PET-OMAD-S (machine-learned potential) predicts that monoclinic LuWO₄ [P2/c] has a volume of 12.5 Å³ per atom.

PBEsol predicts that rhombohedral La₃BiO₆ [R-3] has a volume of 17.7 Å³ per atom.

HSE06 gives PdPtAgGa [I4/mmm] a volume of 15.4 Å³ per atom.

SevenNet-l3i5 (machine-learned potential) gives monoclinic CsRbOsO₂F₄ [Cm] ((001)-plane biaxial strain: -3%) a volume of 18.5 Å³ per atom.

PBEsol predicts that hexagonal perovskite BaNiO₃ ((10-10)-plane biaxial strain: +1.5%) has a volume of 13.2 Å³ per atom. When unstrained BaNiO3 (P63/mmc) is measured, the volume is 13.20 Å³/atom (diffraction).

rMS-RPBEl gives cubic Si₄GeC₃ [P-43m] ((001)-plane biaxial strain: +0.8%) a volume of 13.0 Å³ per atom.

PBEsol gives monoclinic AgIn₂NiBiSb [C2] (under 4 GPa) a volume of 20.4 Å³ per atom.

TM predicts that In4AlSb5 [R3m] has a volume of 33.3 Å³ per atom.

HSE06 predicts that tetragonal Ga₄NSbPAs [I-4] has a volume of 20.0 Å³ per atom.

MACE-MPA-0 (machine-learned potential) gives monoclinic Ca₂AuGa₃ [Cm] (uniaxial strain ε = -1.6% along [001]) a volume of 21.7 Å³ per atom.

HISS predicts that Al5P3Sb2 [R3m] has a volume of 23.5 Å³ per atom.

HISS+SOC predicts that monoclinic Pb₃S₂Se [C2/c] has a volume of 27.1 Å³ per atom.

LDA gives tetragonal ordered Ga₀.₅Al₀.₅P [P-4m2] ((110)-plane biaxial strain: -2.4%) a volume of 19.5 Å³ per atom.

r2SCAN+SOC predicts that hexagonal ordered SrGa₁.₅Al₀.₅ [P-6m2] has a volume of 26.2 Å³ per atom.

PET-OMat-S (machine-learned potential) predicts that orthorhombic NbPt₂ [Immm] has a volume of 16.2 Å³ per atom. In the lab, it shows a volume of 15.60 Å³/atom (diffraction).

PBEsol predicts that Mg2AsI [R3m] has a volume of 25.9 Å³ per atom.

vdW-DF gives rhombohedral Na₂BaSnBr₆ [R3] a volume of 36.6 Å³ per atom.

r2SCAN predicts that CaSnN2 [I-42d] has a volume of 15.8 Å³ per atom.

PBEsol predicts that tetragonal Ag₂HgSnS₄ [I-42m] (uniaxial strain ε = +0.5% along [001]) has a volume of 23.9 Å³ per atom.

LDA gives orthorhombic CoRhAs₂ [Pmn2₁] a volume of 14.0 Å³ per atom.

SOGGA gives monoclinic CuAu₃Ag₈ [C2/m] a volume of 16.0 Å³ per atom.

PBEsol gives rhombohedral MgY₂HfO₆ [R-3] a volume of 12.5 Å³ per atom.

MACE-MPA-0 (machine-learned potential) gives SrGaInS4 [P4/nbm] a volume of 25.7 Å³ per atom.

r2SCAN gives cubic LiAgIn₂ [Fm-3m] a volume of 19.8 Å³ per atom.

vdW-DF gives monoclinic ordered Mo₀.₇₅W₀.₂₅O₃ [Cm] ((001)-plane biaxial strain: +2.4%) a volume of 14.9 Å³ per atom.

HSE06 predicts that Mo2Si3C5 [R3m] (-1% biaxial strain in the (0001) plane) has a volume of 11.0 Å³ per atom.

PET-OMAD-S (machine-learned potential) predicts that hexagonal La₃Rh₂In₃ [P-62m] has a volume of 24.6 Å³ per atom.

r2SCAN gives orthorhombic CdPb₄S₅ [Immm] a volume of 25.4 Å³ per atom.

SevenNet-0 (machine-learned potential) gives hexagonal Hf₄ZnAlN₂ [P-6m2] a volume of 15.8 Å³ per atom.

r2SCAN predicts that triclinic InBiTa₂O₈ [P-1] ((001)-plane biaxial strain: +0.8%) has a volume of 12.9 Å³ per atom.

r2SCAN+rVV10 gives MnBeZn2O4 [I-42m] a volume of 10.5 Å³ per atom.

mBEEF gives rhombohedral CsSbCl₆ [R-3] ((0001)-plane biaxial strain: +1.2%) a volume of 32.6 Å³ per atom.